Calculated properties

Calculations on LaYAl2O6 (space group No. 123) (+1.5% (001) biaxial strain) with MACE-MPA-0 (machine-learned potential) yield an energy relative to the unstrained cell of 5.442 meV/atom and a mean in-plane stress, positive in tension of 5.363 GPa. With DFT-PBE, we obtain for NaCl-type LaS (remark: without LO-TO splitting) a top optical phonon of 252 cm⁻¹. Calculations on rhombohedral BiFeO3 (+2% uniaxial strain parallel to [0001]) with DFT-PBEsol yield a net moment of 0.00 μB per atom. Experiment gives BiFeO3 (perovskite) a saturation moment per atom of 0.01 μB (in a saturating field, 5 K, weak ferromagnetism of canted antiferromagnet, epitaxial film, SQUID magnetometry). With mBJ, we obtain for ordered MgSn0.5Si0.5As2 (space group No. 82) (-2% (110) biaxial strain) a calculated band gap of 1.83 eV. With DFT-PBEsol, we obtain for KLuS2 (space group R-3m) (-1.5% biaxial strain in the (10-10) plane) (remark: without LO-TO splitting) a top optical phonon of 286 cm⁻¹. In the lab, unstrained KLuS2 (R-3m) shows a highest zone-centre phonon of 287 cm⁻¹ (single crystal, 300 K, Raman). Calculations on SrTiO2Se (space group No. 25) (P = 2.5 GPa) with DFT-HSE06 yield a calculated band gap of 2.27 eV. Calculations on AlTaSe4 (space group P-6m2) with r2SCAN+D3(BJ) yield a volume of 22.1 Å³ per atom. With vdW-DF-cx, we obtain for CaAl2S4 (space group No. 227) an energy of formation of -1.56 eV per atom. Calculations on ordered LiIn0.5Al0.5S2 (space group No. 82) with PET-MAD-S 1.6 (machine-learned potential) yield an elastic constant C44 of 31.87 GPa, a Poisson's ratio (Hill average) of 0.292, a longitudinal speed of sound in a polycrystal of 5.100 km/s, a transverse speed of sound in a polycrystal of 2.765 km/s and an elastic Debye temperature of 331.3 K. With DFT-PBEsol, we obtain for a sheet of SnSe (on the lattice of GeSe) an ionization potential of 4.10 eV. Calculations on kagome FeGe with optB88-vdW yield a volume of 14.6 Å³ per atom. When FeGe (P213) is measured, the volume is 12.89 Å³/atom (diffraction). Calculations on gamma-Si3N4 (space group No. 227) (under biaxial strain of +1% in the (001) plane, other dimensions fixed) with DFT-PBEsol yield a mean distance to the nearest neighbour of 1.816 Å, a shortest distance from Si to its first shell of neighbours of 1.789 Å and a longest distance from Si to its first shell of neighbours of 1.895 Å. With DFT-r2SCAN, we obtain for BaReSbBi (space group No. 139) (remark: doubtful) a density of states within about 0.2 eV of the Fermi level of 0.555 states/eV per atom. Calculations on K2NaScF6 (space group P4/mmm) (P4/mmm order with 67% unlike pairs) with AM05 yield an energy relative to the Fm-3m order of 56.36 meV/atom. With PBE+D3(BJ), we obtain for NaAgO4 (space group No. 10) (cell parameters taken from NaLiO4) (remark: doubtful: the average over energy may be far from the value at the Fermi level itself, and can even change the other way) a density of states within about 0.2 eV of the Fermi level of 0.513 states/eV per atom. Calculations on CuGa2SiN4 (space group No. 187) with DFT-PBEsol yield a volume of 10.3 Å³ per atom. With PBE+D3, we obtain for Ca2SrSnF8 (space group No. 99) a mean electron mass of 1.24 electron masses. Calculations on orthorhombic InS (space group No. 58) (P21/c before relaxation) with LAK (remark: doubtful: it includes the strain energy of another functional's geometry) yield an energy relative to the Pnnm structure of 0.08 meV/atom. Calculations on HgGaO2 (space group No. 65) with DFT-PBE yield a density of 6.912 g/cm³, a mean distance to the nearest neighbour of 1.998 Å, a lattice constant a of 8.754 Å, a lattice constant b of 10.43 Å, a lattice constant c of 3.183 Å and a mean distance from the Hg site to its 4 nearest neighbours of 2.619 Å. Calculations on CuIn2Al3O8 (space group No. 8) (-0.8% (001) biaxial strain) with DFT-PBE yield a net moment of 0.01 μB per atom. Calculations on Zr2CN (space group No. 166) (-0.75% uniaxial strain parallel to [11-20]) with DFT-PBEsol yield a lattice constant a of 3.262 Å, a lattice constant c of 16.02 Å, a density of 7.066 g/cm³, a mean distance to the nearest neighbour of 2.300 Å, a shortest distance from Zr to its first shell of neighbours of 2.297 Å and a longest distance from Zr to its first shell of neighbours of 2.317 Å. Calculations on Ti2Pt2GeSi (space group R3m) (+0.8% biaxial strain in the (0001) plane) with DFT-PBE yield a strain normal to the (0001) plane of -0.592 %. With PBE0, we obtain for ordered Zr0.5Hf0.5O2 (space group No. 119) a calculated smallest direct gap of 6.741 eV. Calculations on YPb3 (space group No. 221) with RPBE yield a volume of 30.4 Å³ per atom. As measured, YPb3 (Pm-3m) has a volume of 28.05 Å³/atom (diffraction).